| Crystal | Space group | Method | Result | experimental value |
|---|---|---|---|---|
| CaSiN₂ | No. 122 | PBEsol ΔSCF, scaled to measurement | position of the lowest-energy 4f-5d absorption band of trivalent cerium 2.57 eV; Ce³⁺ 5d–4f emission energy 2.40 eV | - |
| anti-PbCl2-type Rb₂S | - | r2SCAN+rVV10 | density 3.30 g/cc; energy above the convex hull of competing phases -424 meV per atom; cohesive energy 2.81 eV atom⁻¹ | Rb2S (Fm-3m): density 2.912 g/cm³ (given as specific gravity), cohesive energy 191.1 kcal/mol (experimental atomization energy per formula unit) |